{"compound": "CuCoScF7", "space_group": "P1", "method": "r2SCAN+U", "remark": "the magnetic order is undecided", "largest local moment [μ_B]": 2.65, "magnetic polarization J [T]": 0.07, "lowest energy among non-FM spin configurations, referenced to FM [meV per magnetic atom]": -17}
{"compound": "CoSnF₇", "space_group": "P2₁/c, no. 14", "method": "HSE06+D3", "largest local moment [μ_B]": 3.01, "magnetic polarization J [T]": 0.00, "lowest energy among non-FM spin configurations, referenced to FM [meV per magnetic atom]": -3}
{"compound": "CoMnO₂(BO₃)", "space_group": "C2, no. 5", "method": "r2SCAN+U", "largest local moment [μ_B]": 2.55, "magnetic polarization J [T]": 0.00, "lowest energy among non-FM spin configurations, referenced to FM [meV per magnetic atom]": -16}
{"compound": "FeAlSb", "space_group": "P3m1, no. 156", "method": "r2SCAN+rVV10", "largest local moment [μ_B]": 2.74, "magnitude of the spin polarization at the Fermi level [%]": 10}
{"compound": "Ga₂IrO₅", "space_group": "P1̄, no. 2", "method": "r²SCAN", "largest local moment [μ_B]": 0.42, "magnetic polarization J [T]": 0.00, "lowest energy among non-FM spin configurations, referenced to FM [meV per magnetic atom]": -13}
{"compound": "CaCr2O4", "space_group": "Pmma", "method": "HSE06", "largest local moment [μ_B]": 2.44, "magnetic polarization J [T]": 0.00, "lowest energy among non-FM spin configurations, referenced to FM [meV per magnetic atom]": -49, "measured": "CaCr2O4 (Pnma): ordered moment 2.88 μB (for Cr, 1.5 K, neutron powder diffraction)"}
{"compound": "Rb13Fe17O32", "space_group": "I-4", "method": "r2SCAN+U", "largest local moment [μ_B]": 3.85, "magnetic polarization J [T]": 0.06, "lowest energy among non-FM spin configurations, referenced to FM [meV per magnetic atom]": -332}
{"compound": "MnCu₄C₂S₂", "space_group": "P1̄, no. 2", "method": "r2SCAN+rVV10", "remark": "the magnetic order is undecided", "largest local moment [μ_B]": 4.03, "magnetic polarization J [T]": 0.17, "magnitude of the spin polarization at the Fermi level [%]": 54, "lowest energy among non-FM spin configurations, referenced to FM [meV per magnetic atom]": -52.9}
{"compound": "Zn3VO5", "space_group": "Pmn21", "method": "r2SCAN+U+rVV10", "remark": "the magnetic order is undecided", "largest local moment [μ_B]": 0.75, "magnetic polarization J [T]": 0.00, "lowest energy among non-FM spin configurations, referenced to FM [meV per magnetic atom]": 0.0}
{"compound": "VO₂", "space_group": "C2/c, no. 15", "method": "r²SCAN", "remark": "the magnetic order is undecided", "largest local moment [μ_B]": 1.44, "magnetic polarization J [T]": 0.33, "lowest energy among non-FM spin configurations, referenced to FM [meV per magnetic atom]": 3}
{"compound": "Mn₃CoP₃", "space_group": "C2/m, no. 12", "method": "r2SCAN+rVV10", "largest local moment [μ_B]": 3.26, "magnetic polarization J [T]": 0.49, "magnitude of the spin polarization at the Fermi level [%]": 11, "lowest energy among non-FM spin configurations, referenced to FM [meV per magnetic atom]": -34}
{"compound": "PtAlCrSe4", "space_group": "Imma", "method": "r2SCAN+rVV10", "largest local moment [μ_B]": 2.92, "magnetic polarization J [T]": 0.00, "lowest energy among non-FM spin configurations, referenced to FM [meV per magnetic atom]": -9}